Calculated properties

InSb (indium antimonide) in P63mc, using the GaSb cell parameters by BLYP => lowest optical phonon frequency at Γ (imaginary shown as negative) 10.53 1/cm
intermetallic InSn in Cmme, under biaxial strain of -4.5% in the (100) plane, other dimensions fixed by PBE => nearest-neighbor distance averaged over all atoms 3.181 angstrom, minimum distance from In to its nearest neighbors 3.181 angstrom, longest In–neighbour distance in the first coordination sphere 3.409 angstrom
YLiH2F2 in R3m by GW (G₀W₀@PBE) => computed band-gap energy 6.33 eV
WSTe in R3m, +0.75% shear strain between [0001] and [1-100] by PBE+D3(BJ) => lowest optical phonon frequency at Γ (imaginary shown as negative) 152.1 1/cm
HfTaC2 (hafnium tantalum carbide) in P4/mmm, using the TiTaC2 cell parameters by PBE (remark: without LO-TO splitting) => highest-frequency Γ mode without LO–TO splitting 717 1/cm
Ta10Ge3Si3 in Fmm2 by PET-OMat-S (machine-learned potential) => polycrystalline shear modulus in the Voigt-Reuss-Hill approximation 127.7 GPa, modulus of elasticity (Hill average) 317.1 GPa, Poisson's ratio νH in the Hill approximation 0.242, polycrystalline longitudinal sound velocity 5.301 km s⁻¹, isotropic aggregate VS 3.094 km s⁻¹, elastic Debye temperature θD 401.9 K
Rb2NiF6 (rubidium nickel fluoride) in Fm-3m, (001) biaxial strain, ε = +3% by AM05 => average volume per atom 18.3 Å3/atom [expt.: unstrained Rb2NiF6 (Fm-3m): volume 16.83 Å³/atom (diffraction)]
Sr2CaMoO6 (strontium calcium molybdenum oxide) in Fm-3m, at 6 GPa by PBEsol => average electron effective mass 0.79 mₑ
MnP-type CrP in Pnma by PET-OMat-S (machine-learned potential) => formation energy from the elements -0.56 eV per atom [expt.: formation enthalpy -106.7 kJ/mol, or -0.5529 eV/atom (298 K)]
Mg5Se2Te3 in Cm by r2SCAN => average volume per atom 30.5 Å3/atom
VOCl, sheet by PBEsol => vacuum work function 5.26 eV
TiSiC2 in Cm by PBE (remark: without LO-TO splitting) => highest-frequency Γ mode without LO–TO splitting 827 1/cm
ZrTa3Nb4N8 (zirconium tantalum niobium nitride) in P3m1, (0001) biaxial strain, ε = -0.5% by rev-vdW-DF2 => DOS within ~0.4 eV of EF 0.226 states/eV per atom
HfS2, sheet, +2% uniaxial strain along a shortest lattice vector, other dimensions held by PBE => energy relative to the unstrained structure 3.702 meV/atom, σ2D (uniaxial, tensile positive) 1.514 N/m
BaSrZr2O6 (barium strontium zirconium oxide) in P4/mmm by rigid-ion Morse (force field) => energy per atom referenced to the Pmm2 structure 0.00 meV/atom
intermetallic Ru2CoNi in Pmmm by PBE => average volume per atom 12.3 Å3/atom